{"compound": "Ir2NiSi6", "space_group": "#71", "method": "DFT-LDA", "average DOS within approximately ±0.2 eV of the Fermi level [states/eV per atom]": 0.251}
{"compound": "B2 CoAl", "space_group": "#221", "system": "-1% (001) biaxial strain", "method": "WC", "average DOS within approximately ±0.2 eV of the Fermi level [states/eV per atom]": 0.427, "Fermi-surface average of vF [10⁵ m/s]": 2.864}
{"compound": "HfWCN", "space_group": "#160", "method": "r2SCAN meta-GGA", "average DOS within approximately ±0.2 eV of the Fermi level [states/eV per atom]": 0.298, "Fermi-surface average of vF [10⁵ m/s]": 6.715}
{"compound": "TiNbGe2", "space_group": "#65", "method": "DFT (PBE)", "average DOS within approximately ±0.2 eV of the Fermi level [states/eV per atom]": 0.564, "Fermi-surface average of vF [10⁵ m/s]": 4.039}
{"compound": "CoPd", "space_group": "#187", "system": "-0.75% strain applied along the [0001] axis", "method": "DFT (PBE)", "average DOS within approximately ±0.2 eV of the Fermi level [states/eV per atom]": 1.054, "Fermi-surface average of vF [10⁵ m/s]": 3.261, "DOS spin polarization near EF [%]": -74.66, "maximum local spin moment [Bohr magnetons]": 2.044, "E_strained − E_unstrained [meV per atom]": 0.661, "σ_uniaxial (tensile > 0) [GPa]": -2.160, "lab value": "unstrained CoPd (phase not stated): ordered moment = 2 μB (for Co, neutron diffraction)"}
{"compound": "Ta2NbVC3", "space_group": "#160", "system": "at 10 gigapascals", "method": "DFT (PBE)", "average DOS within approximately ±0.2 eV of the Fermi level [states/eV per atom]": 0.434}
{"compound": "hexagonal antiperovskite NaBa3N", "system": "-3% (10-10) biaxial strain, out-of-plane dimension fixed", "method": "DFT-LDA", "average DOS within approximately ±0.2 eV of the Fermi level [states/eV per atom]": 0.635, "E_strained − E_unstrained [meV per atom]": 8.751, "average in-plane normal stress (+ tensile, − compressive) [GPa]": -1.353}
{"compound": "PbSiGe2", "space_group": "#156", "system": "-1.6% strain applied along the [1-100] axis", "method": "RPBE", "remark": "doubtful: the k-mesh, or the interpolation on it, may be too coarse", "average DOS within approximately ±0.2 eV of the Fermi level [states/eV per atom]": 0.133}
{"compound": "SnMoS4", "system": "sheet", "method": "DFT (PBEsol)", "average DOS within approximately ±0.2 eV of the Fermi level [states/eV per atom]": 0.348}
{"compound": "Ag3Sn", "space_group": "#225", "method": "PW91", "average DOS within approximately ±0.2 eV of the Fermi level [states/eV per atom]": 0.221, "Fermi-surface average of vF [10⁵ m/s]": 11.55}
{"compound": "PtNiCu2Al4", "space_group": "#47", "system": "+1% (001) biaxial strain", "method": "DFT (PBE)", "average DOS within approximately ±0.2 eV of the Fermi level [states/eV per atom]": 0.244, "E_strained − E_unstrained [meV per atom]": 0.863, "average in-plane normal stress (+ tensile, − compressive) [GPa]": 1.036}
{"compound": "HfNbO4", "space_group": "#115", "system": "at 10 gigapascals", "method": "r2SCAN meta-GGA", "average DOS within approximately ±0.2 eV of the Fermi level [states/eV per atom]": 0.655}
{"compound": "ScGe2GaTe5", "space_group": "#156", "system": "+2% (0001) biaxial strain, out-of-plane dimension fixed", "method": "r2SCAN meta-GGA", "average DOS within approximately ±0.2 eV of the Fermi level [states/eV per atom]": 0.415}
{"compound": "WTi3N4", "space_group": "#164", "method": "DFT-LDA", "average DOS within approximately ±0.2 eV of the Fermi level [states/eV per atom]": 0.609}
{"compound": "Ni6SbSe2", "space_group": "I4mm", "system": "on the lattice of Ni6SbTe2", "method": "DFT (PBEsol)", "average DOS within approximately ±0.2 eV of the Fermi level [states/eV per atom]": 0.879}
{"compound": "L12 ScIn3", "method": "DFT (PBEsol)", "remark": "doubtful", "average DOS within approximately ±0.2 eV of the Fermi level [states/eV per atom]": 0.516, "Fermi-surface average of vF [10⁵ m/s]": 5.744}
{"compound": "NiAs-type PtSb", "space_group": "#194", "system": "initial space group P63/mmc", "method": "r2SCAN meta-GGA", "average DOS within approximately ±0.2 eV of the Fermi level [states/eV per atom]": 0.432, "Fermi-surface average of vF [10⁵ m/s]": 8.119}
{"compound": "MnCoNi6", "space_group": "#123", "method": "DFT (PBE)", "average DOS within approximately ±0.2 eV of the Fermi level [states/eV per atom]": 1.145, "DOS spin polarization near EF [%]": -62.11, "maximum local spin moment [Bohr magnetons]": 3.266}
{"compound": "NbV2Si6", "space_group": "C222", "system": "at 4 GPa", "method": "DFT (PBEsol)", "average DOS within approximately ±0.2 eV of the Fermi level [states/eV per atom]": 0.484}
{"compound": "NiSi", "space_group": "#59", "system": "-1.5% strain applied along the [001] axis", "method": "MS2", "average DOS within approximately ±0.2 eV of the Fermi level [states/eV per atom]": 0.256, "Fermi-surface average of vF [10⁵ m/s]": 6.026, "E_strained − E_unstrained [meV per atom]": 3.267, "σ_uniaxial (tensile > 0) [GPa]": -6.459}
{"compound": "InGaNSb", "space_group": "#26", "system": "-2% strain applied along the [001] axis", "method": "MS2", "average DOS within approximately ±0.2 eV of the Fermi level [states/eV per atom]": 0.113}
{"compound": "MnFeGe2", "space_group": "#4", "system": "-1.6% strain applied along the [100] axis", "method": "DFT (PBE)", "average DOS within approximately ±0.2 eV of the Fermi level [states/eV per atom]": 0.701, "DOS spin polarization near EF [%]": -64.88, "maximum local spin moment [Bohr magnetons]": 1.958, "E_strained − E_unstrained [meV per atom]": 2.275, "σ_uniaxial (tensile > 0) [GPa]": -3.588}
{"compound": "HfSnSe2Te2", "system": "sheet, +3% biaxial strain in its plane", "method": "r2SCAN meta-GGA", "average DOS within approximately ±0.2 eV of the Fermi level [states/eV per atom]": 0.225}
{"compound": "T′-La2PdO4", "system": "at 2 gigapascals", "method": "r2SCAN meta-GGA", "remark": "doubtful", "average DOS within approximately ±0.2 eV of the Fermi level [states/eV per atom]": 0.261}
{"compound": "half-Heusler MgAuSn", "space_group": "#216", "system": "-1.2% strain applied along the [110] axis", "method": "DFT (PBEsol)", "average DOS within approximately ±0.2 eV of the Fermi level [states/eV per atom]": 0.341, "Fermi-surface average of vF [10⁵ m/s]": 9.977, "E_strained − E_unstrained [meV per atom]": 0.981, "σ_uniaxial (tensile > 0) [GPa]": -1.085}
{"compound": "ZrN", "space_group": "P63/mmc", "system": "-1% uniaxial strain along [1-100]", "method": "DFT (PBEsol)", "average DOS within approximately ±0.2 eV of the Fermi level [states/eV per atom]": 0.278}
{"compound": "MnP-type FeP", "space_group": "#62", "system": "+3.38% [010]/[001] shear strain", "method": "DFT (PBE)", "remark": "doubtful", "average DOS within approximately ±0.2 eV of the Fermi level [states/eV per atom]": 0.236}
{"compound": "fluorite-type AuGa2", "method": "MS2", "average DOS within approximately ±0.2 eV of the Fermi level [states/eV per atom]": 0.291, "Fermi-surface average of vF [10⁵ m/s]": 11.49}
{"compound": "Pd", "method": "DFT (PBE)", "average DOS within approximately ±0.2 eV of the Fermi level [states/eV per atom]": 2.245, "Fermi-surface average of vF [10⁵ m/s]": 2.749, "modulus of rigidity (Hill average) [GPa]": 42.90, "Young's modulus (Voigt–Reuss–Hill average) [GPa]": 118.7, "c11 [GPa]": 201.2, "c12 [GPa]": 153.3, "lab value": "shear modulus = 43 GPa (polycrystal), Young's modulus = 121 GPa, C11 = 227.1 GPa (single crystal, 300 K), C12 = 176 GPa (cubic, single crystal, 298 K, adiabatic)"}
{"compound": "Ru4Cu3Al3", "space_group": "C2/m", "system": "+1.5% biaxial strain in the (001) plane", "method": "r2SCAN meta-GGA", "average DOS within approximately ±0.2 eV of the Fermi level [states/eV per atom]": 0.762, "E_strained − E_unstrained [meV per atom]": 3.494, "average in-plane normal stress (+ tensile, − compressive) [GPa]": 2.810}
{"compound": "WCr7", "space_group": "#10", "method": "SCAN", "average DOS within approximately ±0.2 eV of the Fermi level [states/eV per atom]": 0.631}
{"compound": "ReVS3Te", "space_group": "#156", "method": "PBE+D3(BJ)", "average DOS within approximately ±0.2 eV of the Fermi level [states/eV per atom]": 0.722}